Task: estimate the r2SCAN result for Bi4O7 (P-1) (+3% biaxial strain in the (100) plane, other dimensions held).
Answer: strain energy E_s 15.44 meV atom⁻¹ and mean in-plane stress σ_∥ (positive = tensile) 4.751 GPa

Task: estimate the HSE12 result for SrCaO2 (R-3m).
Answer: calculated direct gap E_g,dir 5.670 eV

Q: What does HSE06+D3(BJ) give for HfNbSe2Te2 (P-3m1, No. 164)?
A: The min. optical phonon freq. at Γ (imag. as negative) is 36.96 cm^-1.

Task: estimate the PBEsol result for Sc2HfN3 (Immm, No. 71).
Answer: K_0 237 GPa

Task: estimate the rigid-ion Morse (force field) result for Li2O (Fm-3m) (+4.5% uniaxial strain along [111]).
Answer: mean atomic volume 8.4 Å^3/atom
Measurements on unstrained Li2O (Fm-3m) find a volume of 8.22 Å³/atom (diffraction).

Q: What does HSE06 give for NaLi2Ag3C6 (R32, No. 155)?
A: The theoretical density is 3.215 g/cm^3, the average nearest-neighbor distance is 1.729 Å, the unit-cell parameter a is 6.968 Å, the unit-cell parameter c is 15.94 Å, the mean bond length at the Li site for 6-fold coordination is 2.310 Å and the mean bond length at the Na site for 6-fold coordination is 2.606 Å.

Q: What does PBEsol give for ZrCuAg2 (I-4m2, No. 119) (remark: without LO-TO splitting)?
A: The highest phonon wavenumber at q = 0 (without LO–TO splitting) is 197 cm^-1.

Task: estimate the r2SCAN result for Ca2Zn4Si3Ge (Amm2).
Answer: theoretical density 4.551 g/cm^3, average nearest-neighbor distance 2.585 Å, unit-cell parameter a 5.961 Å, unit-cell parameter b 5.963 Å, unit-cell parameter c 10.23 Å and mean bond length at the Si site for 5-fold coordination 2.474 Å